Calculated properties

* Sn3S4Se2 (R3), free-standing 2D crystal, 1-layer slab: rVV10 (remark: doubtful) conduction band minimum below the vacuum level 5.36 eV
* Mn2GeI6 (P-31m), free-standing 2D crystal, 2 monolayers: LDA+U (remark: not the ground state) conduction band minimum below the vacuum level 3.64 eV
* La2GeI2 (P-3m1): rVV10 volume per atom 38.1 Å³ per atom; vs observed: volume 37.29 Å³/atom (diffraction)
* Nb2WGe2 (P4/mbm): MACE-MPA-0 (machine-learned potential) E_f -0.24 eV/atom